Cd2SeTe (C2, monoclinic); r2SCAN; density 5.603 g/cm³; mean distance to the nearest neighbour 2.711 Å; lattice constant a 6.359 Å; lattice constant b 18.98 Å; lattice constant c 6.357 Å; β of the conventional cell 90.02 °
Ni2RuSi6 (P-3m1, trigonal); PBE; density 5.080 g/cm³; mean distance to the nearest neighbour 2.375 Å; lattice constant a 3.895 Å; lattice constant c 9.628 Å; mean distance from the Ru site to its 8 nearest neighbours 2.430 Å
Sn2SSe (Pmn21, orthorhombic); rev-vdW-DF2; density 5.579 g/cm³; mean distance to the nearest neighbour 2.716 Å; lattice constant a 4.108 Å; lattice constant b 11.46 Å; lattice constant c 4.406 Å; mean distance from the Sn site to its 3 nearest neighbours 2.746 Å
rocksalt HfC (Fm-3m, cubic); PBEsol; density 12.96 g/cm³; mean distance to the nearest neighbour 2.303 Å; lattice constant a 4.605 Å; mean distance from the Hf site to its 6 nearest neighbours 2.303 Å [observed: density 12.76 g/cm³ (cubic, theoretical (fully dense)), a = 4.64 Å (powder, X-ray diffraction)]